Simulation summary

PBE0 gives Ga6Y17GdO36 (Cm) a mass density of 5.57 g/cm³ and an E_compound − E_competing phases of 6 meV per atom. HSE gives YSb5O14 (P21) a calculated Eg^dir of 2.62 eV. Experimentally, Gd2O3 (cubic, Ia-3) has a band gap of 5.4 eV. HSE gives Gd2O3 (Pbca) a calculated Eg of 5.21 eV. r²SCAN predicts that V6InSe8 (P-3) has a calculated Eg^dir of 0.25 eV. r²SCAN predicts that the (110) surface of AgMg26Se26I (F-43m) has a surface energy of 0.51 J/m2. the study of adsorption in HSE06+D4 (starting from r²SCAN's structures) gives the (11-20) surface of TiNi3Al2 (P-3m1) a hydrogen adsorption energy E_ads at the HSE06-D4 level of -0.73 eV, a nitrogen adsorption energy E_ads at the HSE06-D4 level of -1.33 eV and a HSE06+D4 adsorption energy difference (H minus N) of 0.60 eV. r²SCAN gives Co3SbTe2 (Cmcm) a shear modulus of elasticity of 47 GPa and a modulus of elasticity in tension of 121 GPa. r²SCAN gives TaPt5Al (P4/mmm) a cell volume per atom of 15.8 Å³/atom. r²SCAN gives IrNi5Te4 (Pm) a ΔEf of -0.10 eV/atom. Measurements on Cd5Te4Se (alloy, F-43m) find a band gap of 1.43 eV (photoluminescence). HSE gives Cd5Te4Se (P3m1) a calculated Eg^dir of 1.17 eV. r²SCAN gives Al3FeZr2 (R-3m) a ΔEf of -0.50 eV/atom. r²SCAN gives TaLuBa2O6 (I4/m) a magnetic moment of 0.00 μB/atom.